Simulation summary

PbTiO<sub>3</sub> in #221, lattice fixed to that of BaTiO<sub>3</sub>
functional: DFT (PBE)
G<sub>VRH</sub>: 78.60 GPa
E<sub>Hill</sub>: 198.8 GPa
second-order elastic constant C<sub>11</sub>: 225.7 GPa
second-order elastic constant C<sub>12</sub>: 98.41 GPa
second-order elastic constant C<sub>44</sub>: 90.50 GPa
experiment: unstrained PbTiO3 (P4mm): Young's modulus = 81 GPa (298 K); unstrained PbTiO3 (cubic paraelectric, Pm-3m): C11 = 234 GPa (783 K), C44 = 62 GPa (783 K)

GaAlP2 in P-4m2
functional: DFT (PBE)
G<sub>VRH</sub>: 49.11 GPa
E<sub>Hill</sub>: 122.2 GPa
second-order elastic constant C<sub>11</sub>: 154.2 GPa
second-order elastic constant C<sub>12</sub>: 28.34 GPa
second-order elastic constant C<sub>13</sub>: 56.81 GPa

KCl
functional: DFT (PBE)
G<sub>VRH</sub>: 9.23 GPa
E<sub>Hill</sub>: 23.28 GPa
second-order elastic constant C<sub>11</sub>: 36.16 GPa
second-order elastic constant C<sub>12</sub>: 6.33 GPa
second-order elastic constant C<sub>44</sub>: 6.62 GPa
experiment: shear modulus = 10 GPa (cubic, 293 K, polycrystal average from single-crystal data), Young's modulus = 24.25 GPa (NaCl structure, polycrystal, 298 K, Voigt-Reuss-Hill average of single-crystal constants, from single-crystal elastic constants), C11 = 40.69 GPa (NaCl type, single crystal, 298 K, adiabatic), C12 = 7 GPa (NaCl structure, 298 K, adiabatic), C44 = 6.31 GPa (cubic, single crystal, 298 K)

SC16 AlAs
functional: GFN1-xTB (tight binding)
G<sub>VRH</sub>: 35.46 GPa
E<sub>Hill</sub>: 90.43 GPa
second-order elastic constant C<sub>11</sub>: 115.6 GPa
second-order elastic constant C<sub>12</sub>: 42.76 GPa
second-order elastic constant C<sub>44</sub>: 34.83 GPa
polycrystalline Poisson's ratio ν (Hill average): 0.275
experiment: AlAs (F-43m): shear modulus = 42.4 GPa, Young's modulus = 116 GPa; AlAs (zincblende, F-43m): Poisson's ratio = 0.3

InAl<sub>5</sub>N<sub>3</sub>P<sub>3</sub> in #156
functional: PET-OMAD-S (machine-learned potential)
G<sub>VRH</sub>: 45.03 GPa
E<sub>Hill</sub>: 118.6 GPa
second-order elastic constant C<sub>11</sub>: 157.9 GPa
second-order elastic constant C<sub>12</sub>: 69.16 GPa
second-order elastic constant C<sub>13</sub>: 75.27 GPa
second-order elastic constant C<sub>33</sub>: 234.5 GPa

rutile HfO<sub>2</sub>
functional: MACE-MPA-0 (machine-learned potential)
G<sub>VRH</sub>: 103.4 GPa
E<sub>Hill</sub>: 266.6 GPa
structural energy difference relative to the Pca21 form: -3.73 meV per atom
experiment: HfO2 (P21/c): shear modulus = 109.2 GPa (powder, sonic resonance at room temperature); HfO2 (phase not stated): Young's modulus = 220 GPa

PdSi in P213
functional: MACE-MPA-0 (machine-learned potential)
G<sub>VRH</sub>: 23.27 GPa
E<sub>Hill</sub>: 65.43 GPa
second-order elastic constant C<sub>11</sub>: 139.3 GPa
second-order elastic constant C<sub>12</sub>: 103.9 GPa
second-order elastic constant C<sub>44</sub>: 27.95 GPa
polycrystalline Poisson's ratio ν (Hill average): 0.406

MgGeN2 in R3m
functional: PW91
G<sub>VRH</sub>: 64.62 GPa
E<sub>Hill</sub>: 164.6 GPa
second-order elastic constant C<sub>11</sub>: 223.9 GPa
second-order elastic constant C<sub>12</sub>: 85.22 GPa
second-order elastic constant C<sub>13</sub>: 48.57 GPa
second-order elastic constant C<sub>33</sub>: 276.9 GPa

NiAgAl<sub>2</sub> in #166
functional: EAM (force field)
remark: doubtful: it relaxed to a cell whose proportions differ from the given one's by over 8%
G<sub>VRH</sub>: 34.15 GPa
E<sub>Hill</sub>: 92.36 GPa
second-order elastic constant C<sub>11</sub>: 174.4 GPa
second-order elastic constant C<sub>12</sub>: 88.32 GPa
second-order elastic constant C<sub>13</sub>: 70.47 GPa
second-order elastic constant C<sub>33</sub>: 140.0 GPa

ZrGeO<sub>4</sub> in #125
functional: DFT (PBEsol)
G<sub>VRH</sub>: 77.83 GPa
E<sub>Hill</sub>: 210.1 GPa
polycrystalline Poisson's ratio ν (Hill average): 0.350
longitudinal sound speed in the polycrystalline material: 7.409 km/s
v<sub>t</sub> (polycrystal): 3.559 km/s

CdPb<sub>2</sub>Te<sub>3</sub> in #164
functional: SevenNet-l3i5 (machine-learned potential)
G<sub>VRH</sub>: 15.02 GPa
E<sub>Hill</sub>: 40.13 GPa
second-order elastic constant C<sub>11</sub>: 59.16 GPa
second-order elastic constant C<sub>12</sub>: 32.06 GPa
second-order elastic constant C<sub>13</sub>: 31.14 GPa
second-order elastic constant C<sub>33</sub>: 58.56 GPa

Ba2ZrSnO6 in P4/mmm
functional: rigid-ion Morse (force field)
G<sub>VRH</sub>: 97.83 GPa
E<sub>Hill</sub>: 245.4 GPa
second-order elastic constant C<sub>11</sub>: 293.1 GPa
second-order elastic constant C<sub>12</sub>: 112.7 GPa
second-order elastic constant C<sub>13</sub>: 89.98 GPa
second-order elastic constant C<sub>33</sub>: 324.5 GPa

WMoS3Se in P3m1
functional: PBE+D3(BJ)
G<sub>VRH</sub>: 46.45 GPa
E<sub>Hill</sub>: 111.5 GPa
second-order elastic constant C<sub>11</sub>: 229.6 GPa
second-order elastic constant C<sub>12</sub>: 49.39 GPa
second-order elastic constant C<sub>13</sub>: 11.22 GPa

PbWO<sub>4</sub> in #141
functional: PET-MAD-S 1.6 (machine-learned potential)
G<sub>VRH</sub>: 17.23 GPa
E<sub>Hill</sub>: 47.71 GPa
second-order elastic constant C<sub>11</sub>: 113.3 GPa
second-order elastic constant C<sub>12</sub>: 35.54 GPa
second-order elastic constant C<sub>13</sub>: 46.05 GPa
second-order elastic constant C<sub>33</sub>: 142.6 GPa

Rb<sub>3</sub>Lu<sub>2</sub>P<sub>3</sub> in #166
functional: PET-OMAD-S (machine-learned potential)
G<sub>VRH</sub>: 5.90 GPa
E<sub>Hill</sub>: 16.40 GPa
second-order elastic constant C<sub>11</sub>: 47.21 GPa
second-order elastic constant C<sub>12</sub>: 25.20 GPa
second-order elastic constant C<sub>13</sub>: 13.22 GPa
second-order elastic constant C<sub>33</sub>: 33.80 GPa

NbHf2C2N in P3m1
functional: MACE-MPA-0 (machine-learned potential)
G<sub>VRH</sub>: 174.2 GPa
E<sub>Hill</sub>: 432.6 GPa
second-order elastic constant C<sub>11</sub>: 504.6 GPa
second-order elastic constant C<sub>12</sub>: 163.3 GPa
second-order elastic constant C<sub>13</sub>: 168.1 GPa
second-order elastic constant C<sub>33</sub>: 504.9 GPa

Li<sub>2</sub>NbBiO<sub>6</sub> in #146
functional: SevenNet-l3i5 (machine-learned potential)
G<sub>VRH</sub>: 19.20 GPa
E<sub>Hill</sub>: 52.62 GPa
second-order elastic constant C<sub>11</sub>: 155.9 GPa
second-order elastic constant C<sub>12</sub>: 84.94 GPa
second-order elastic constant C<sub>13</sub>: 20.74 GPa
second-order elastic constant C<sub>33</sub>: 92.42 GPa

TaSiC<sub>2</sub> in #6
functional: MACE-MPA-0 (machine-learned potential)
G<sub>VRH</sub>: 62.24 GPa
E<sub>Hill</sub>: 166.4 GPa

LiInTe<sub>2</sub> in #160
functional: PET-OMat-S+D3(BJ) (machine-learned potential)
G<sub>VRH</sub>: 9.47 GPa
E<sub>Hill</sub>: 25.27 GPa
second-order elastic constant C<sub>11</sub>: 45.23 GPa
second-order elastic constant C<sub>12</sub>: 24.99 GPa
second-order elastic constant C<sub>13</sub>: 14.25 GPa
second-order elastic constant C<sub>33</sub>: 36.36 GPa

LuNbO<sub>4</sub> in #4
functional: SevenNet-l3i5 (machine-learned potential)
G<sub>VRH</sub>: 77.45 GPa
E<sub>Hill</sub>: 202.6 GPa
polycrystalline Poisson's ratio ν (Hill average): 0.308
longitudinal sound speed in the polycrystalline material: 6.035 km/s
v<sub>t</sub> (polycrystal): 3.180 km/s
elastic-constant Debye temperature T<sub>D</sub>: 462.5 K

HfTi<sub>2</sub>N<sub>3</sub> in #164
functional: SevenNet-l3i5 (machine-learned potential)
G<sub>VRH</sub>: 131.0 GPa
E<sub>Hill</sub>: 337.8 GPa
second-order elastic constant C<sub>11</sub>: 422.5 GPa
second-order elastic constant C<sub>12</sub>: 178.4 GPa
second-order elastic constant C<sub>13</sub>: 193.4 GPa
second-order elastic constant C<sub>33</sub>: 430.6 GPa

ScAgSTe in #25
functional: PET-OMAD-S (machine-learned potential)
G<sub>VRH</sub>: 30.61 GPa
E<sub>Hill</sub>: 77.05 GPa
polycrystalline Poisson's ratio ν (Hill average): 0.259
longitudinal sound speed in the polycrystalline material: 4.011 km/s
v<sub>t</sub> (polycrystal): 2.289 km/s
elastic-constant Debye temperature T<sub>D</sub>: 269.4 K

wurtzite AlN in P63mc
functional: DFT-LDA
G<sub>VRH</sub>: 123.7 GPa
E<sub>Hill</sub>: 309.1 GPa
second-order elastic constant C<sub>11</sub>: 387.0 GPa
second-order elastic constant C<sub>12</sub>: 138.9 GPa
second-order elastic constant C<sub>13</sub>: 106.7 GPa
experiment: shear modulus = 131 GPa, Young's modulus = 350 GPa (hexagonal, ceramic), C11 = 410 GPa, C12 = 140 GPa (hexagonal, single crystal, extracted by fitting measured SAW data, surface acoustic wave velocities), C13 = 100 GPa (wurtzite, 300 K)

Zr<sub>8</sub>O<sub>13</sub> in #148
functional: MACE-MPA-0 (machine-learned potential)
G<sub>VRH</sub>: 28.97 GPa
E<sub>Hill</sub>: 81.66 GPa
second-order elastic constant C<sub>11</sub>: 180.3 GPa
second-order elastic constant C<sub>12</sub>: 125.6 GPa
second-order elastic constant C<sub>13</sub>: 137.5 GPa
second-order elastic constant C<sub>33</sub>: 191.2 GPa